Computed values

ordered Hg₀.₄Mg₀.₆S (space group R3m) / r2SCAN+D4 / V/N: 23.7 Å³/atom
Al1 Ta2 (space group I4/mmm) / HSEsol / V/N: 17.1 Å³/atom
Ga2O3 (space group Pbcn) / PET-MAD-S 1.6 (machine-learned potential) / V/N: 9.4 Å³/atom; vs experiment: Ga2O3 (C2/m): volume = 10.44 Å³/atom (273 K, diffraction)
LaZrSbO6 (space group P312) / DFT (LDA) / V/N: 14.1 Å³/atom
Zr6CdAg (space group Pm-3) / DFT-PBEsol / V/N: 20.9 Å³/atom
Pb1 Te1 Zr1 (space group P4/nmm) / DFT-PBEsol / V/N: 25.0 Å³/atom
rock-salt InP (space group Fm-3m) / DFT (r2SCAN) / V/N: 20.7 Å³/atom; vs experiment: InP (F-43m): volume = 25.03 Å³/atom (diffraction)
C1 N1 Ti2 V2 (space group Pm) / DFT (r2SCAN) / V/N: 11.6 Å³/atom
hexagonal Pd₂Si / BEEF-vdW / V/N: 14.6 Å³/atom; vs experiment: volume = 13.94 Å³/atom (diffraction)
Ag1 Cu2 In1 Sn8 (space group I4/mmm) / MACE-MPA-0 (machine-learned potential) / V/N: 26.1 Å³/atom
Cu1 Rh1 Te4 (space group P2/m), pressure: 2 GPa / DFT (r2SCAN) / V/N: 24.4 Å³/atom
ordered Cs₁.₅Na₀.₅Mo₀.₅W₀.₅O₄ (space group P3m1) / PET-MAD-S 1.6 (machine-learned potential) / V/N: 20.5 Å³/atom
Hg2SeTe (space group P3m1), at 0.5 GPa / Stillinger-Weber (force field) / V/N: 30.5 Å³/atom
B4 C1 Cl6 O1 (space group R3m) / HSE06+D3(BJ) / V/N: 21.7 Å³/atom; vs experiment: volume = 22.69 Å³/atom (292 K, diffraction)
Ni1 Pd1 Pt2 (space group P4/mmm) / hybrid DFT (HSE06) / V/N: 14.3 Å³/atom
La1 Pd1 Sn1 (space group P6̄m2) / MACE-MPA-0 (machine-learned potential) / V/N: 25.5 Å³/atom
Ge3 S2 Se1 (space group Immm) / rSCAN / V/N: 20.5 Å³/atom
zinc-blende InSb (space group F-43m) / HISS+SOC / V/N: 34.3 Å³/atom; vs experiment: volume = 33.85 Å³/atom (diffraction)
LaAuSO2 (space group P21) / DFT (r2SCAN) / V/N: 20.4 Å³/atom
SrCu2Se2 (space group P-3m1) / HISS+SOC / V/N: 21.4 Å³/atom
SrCaPt3Zn (space group R3m), at 15 GPa / PET-OMAD-S (machine-learned potential) / V/N: 16.9 Å³/atom
Pb4CdSTe4 (space group R-3m), at 8 GPa / DFT (LDA) / V/N: 26.1 Å³/atom
Li2ClBr (space group P-4m2), at 1 GPa / DFT (r2SCAN) / V/N: 21.8 Å³/atom
Al2 Ga1 P3 (space group Imm2), pressure: 8 GPa / PET-OMAD-S (machine-learned potential) / V/N: 18.7 Å³/atom
Au1 Li1 (space group P4/nmm), 2:2 superlattice / vdW-DF2 (remark: doubtful: it relaxed to a cell whose proportions differ from the given one's by over 8%) / V/N: 19.4 Å³/atom
LiZrIrPb (space group F-43m) / TM / V/N: 17.3 Å³/atom
Al4 As6 In3 Sb1 (space group Cm) / hybrid DFT (HSE06) / V/N: 25.9 Å³/atom
CrB-type YGe / DFT (r2SCAN) / V/N: 22.7 Å³/atom
NaCl-type SrO / hybrid DFT (HSE06) / V/N: 17.1 Å³/atom; vs experiment: volume = 14.99 Å³/atom (diffraction)
ordered Al₀.₂₅Ga₀.₇₅O (space group C2) / r2SCAN+D3(BJ)-ATM / V/N: 13.1 Å³/atom
Ag1 Au1 Cd2 (space group Fm3̄m) / PET-OMAD-S (machine-learned potential) / V/N: 18.1 Å³/atom; vs experiment: volume = 18.35 Å³/atom (diffraction)
K2YO6I (space group Fm-3m) / DFT (LDA) / V/N: 13.8 Å³/atom